HSEsol run on ilmenite-type MgSiO3 finished: calculated band gap = 7.95 eV; vs expt.: MgSiO3 (enstatite, Pbca): band gap 8.8 eV (300 K, normal-incidence specular reflectance)
optB86b-vdW run on bcc Ba finished: density of states within about 0.4 eV of the Fermi level = 1.408 states/eV per atom, Drude plasma energy (mean over directions) = 3.074 eV, resistivity times mean free path, ρλ (mean over directions) = 22.44 10⁻¹⁶ Ω m²
PBEsol run on VFeBr6, sheet, -0.8% biaxial strain in its plane (remark: not the ground state; doubtful) finished: net magnetic moment = 0.34 μB/atom
PBEsol run on ZnMn3O7 (R-3), -2% (0001) biaxial strain (remark: doubtful) finished: hole mass (harmonic mean over directions) = 5.137 m_e
LDA run on RuH3 (R-3c), under 12 GPa pressure finished: density of states within about 0.2 eV of the Fermi level = 0.218 states/eV per atom, largest spin moment on one atom = 0.000 μB
LDA run on PtNi3Si4 (R3), under uniaxial strain of +1.6% in the [0001] direction finished: density of states within about 0.2 eV of the Fermi level = 0.381 states/eV per atom
PW91 run on Zr3Al3C5 (P63/mmc) (remark: doubtful: it includes the strain energy of another functional's geometry) finished: formation energy = -0.65 eV/atom
PBE run on Ca2InN (Cmcm) finished: volume = 22.5 Å³/atom; vs expt.: volume 22.16 Å³/atom (diffraction)
PBEsol run on TiSiC2 (R3m), on the lattice of ZrSiC2 (remark: doubtful) finished: hole mass (harmonic mean over directions) = 0.674 m_e
MACE-MPA-0 (machine-learned potential) run on KLiNb2O6 (R3), -1% (0001) biaxial strain finished: volume = 14.9 Å³/atom
PET-OMat-S (machine-learned potential) run on TiSi2-type RuAl2 finished: formation energy = -0.66 eV/atom
PBEsol run on HfZrTi2Si4 (Pmmm) finished: density of states within about 0.2 eV of the Fermi level = 0.538 states/eV per atom
PBEsol run on MnCoNi2 (Pmmm), -1.6% (001) biaxial strain (remark: not the ground state) finished: volume = 10.5 Å³/atom
PBE run on KNaPt4Se3S3 (Cm), +1.6% biaxial strain in the (001) plane finished: volume = 24.6 Å³/atom
SCAN run on In3ScO6 (R-3), R-3 order with 12% unlike pairs finished: calculated band gap = 2.66 eV
GW (G₀W₀@PBE) run on elpasolite Na2LiAlH6, under uniaxial strain of +2% in the [110] direction finished: calculated smallest direct gap = 4.982 eV